Computed values

[PBEsol] wurtzite gallium mononitride [#186], -1% axial strain in the [0001] direction (remark: without LO-TO splitting): top zone-centre optical mode = 689 cm-1; vs measured: unstrained GaN (P63mc): highest zone-centre phonon = 692 cm⁻¹ (300 K, inelastic x-ray scattering)
[EAM (force field)] orthorhombic Fe₂Co₂PtNi [#38] (remark: without LO-TO splitting): top zone-centre optical mode = 324 cm-1
[MACE-MPA-0 (machine-learned potential)] hexagonal CrMoN₂ [#194] (remark: without LO-TO splitting): top zone-centre optical mode = 599 cm-1
[PBEsol] NiAs-type AuSn, +1% axial strain in the [112̄0] direction (remark: without LO-TO splitting): top zone-centre optical mode = 162 cm-1
[PBEsol] tetragonal LiYO₂ [#141], keeping the LiInO₂ lattice (remark: without LO-TO splitting): top zone-centre optical mode = 552 cm-1
[PBE] TaSe₂ (tantalum(IV) selenide), two-dimensional (2D) nanosheet (remark: without LO-TO splitting): top zone-centre optical mode = 259 cm-1
[PET-OMat-S (machine-learned potential)] HfNbV2O8 [C2/m] (remark: without LO-TO splitting): top zone-centre optical mode = 716 cm-1
[MACE-MPA-0 (machine-learned potential)] tetragonal SrZnOsO₄ [#107] (remark: without LO-TO splitting): top zone-centre optical mode = 820 cm-1
[PET-MAD-S 1.6 (machine-learned potential)] Na4Br3Cl [Pm-3m], on the lattice of Ag4Br3Cl (remark: without LO-TO splitting): top zone-centre optical mode = 195 cm-1
[MACE-MPA-0 (machine-learned potential)] Li4SbTaO6 [C2] (remark: without LO-TO splitting): top zone-centre optical mode = 657 cm-1
[PBE+D3(BJ)] tetragonal In₃P₂As [#119] (remark: without LO-TO splitting): top zone-centre optical mode = 319 cm-1
[PBE+D3(BJ)] hexagonal Al₂SeS [#187], keeping the Ga₂SeS lattice (remark: without LO-TO splitting): top zone-centre optical mode = 478 cm-1
[MACE-MPA-0+D3(BJ) (machine-learned potential)] orthorhombic ZnSnPSb [#24] (remark: without LO-TO splitting): top zone-centre optical mode = 310 cm-1
[MACE-MPA-0 (machine-learned potential)] trigonal HgZnS₂ [#156] (remark: without LO-TO splitting): top zone-centre optical mode = 301 cm-1
[PBEsol] rhombohedral LiBiS₃ [#167] (remark: without LO-TO splitting): top zone-centre optical mode = 405 cm-1
[PBEsol] MgCdCl₄, two-dimensional (2D) nanosheet, uniaxially strained in-plane by +4%, normal to a shortest lattice vector (remark: without LO-TO splitting): top zone-centre optical mode = 330 cm-1